First-principles data

rhombohedral SnB2TiS6 (#148), biaxially strained by +1% in the (0001) plane by LDA => strain energy 1.237 meV per atom, average in-plane stress (σ_xx + σ_yy)/2 (tensile > 0) 1.170 GPa
rhombohedral CuScS2 (#166) by r²SCAN+D3(BJ) => calculated direct band gap 2.109 eV; vs experimental value: CuScS2 (P3m1): smallest direct gap = 2.3 eV (optical absorption)
2H-NbS2 (P63/mmc), +6.75% shear strain between [1-100] and [0001] by HSE06+D3(BJ) (remark: without LO-TO splitting) => highest phonon wavenumber at q = 0 (without LO–TO splitting) 444 1/cm; vs experimental value: unstrained NbS2 (3-layer polytype, R3m): highest zone-centre phonon = 450 cm⁻¹ (Raman spectroscopy)
rhombohedral Sn5ZrN8 (#166) by PET-MAD-S 1.6+D3(BJ) (machine-learned potential) (remark: without LO-TO splitting) => highest phonon wavenumber at q = 0 (without LO–TO splitting) 777 1/cm
Ca4Zn2NiRu3 (Cm) by PBEsol => formation energy per atom -0.04 eV atom⁻¹
trigonal SrLi2S2 (#164) by PET-OMat-S (machine-learned potential) (remark: without LO-TO splitting) => highest phonon wavenumber at q = 0 (without LO–TO splitting) 388 1/cm
Nb8NiRu3 (C2/m) by PBEsol (remark: doubtful: it relaxed to a cell whose proportions differ from the given one's by over 8%) => V/N 16.0 Å^3/atom
monoclinic iron chromium sulfide (#12), at a pressure of 3 GPa by HSE06 => calculated energy band gap 0.00 eV
cubic ZnCuLiMg (#216) by PET-MAD-S 1.6 (machine-learned potential) (remark: without LO-TO splitting) => highest phonon wavenumber at q = 0 (without LO–TO splitting) 361 1/cm
tetragonal Ni4VNb3 (#107) by PBEsol => B_0 211 GPa
A15 V3Pt (Pm-3n) by TM => density of states within about 0.2 eV of the Fermi energy 1.429 states/eV per atom
Fe5CoAl3Si3 (Imm2) by PBEsol => V/N 10.7 Å^3/atom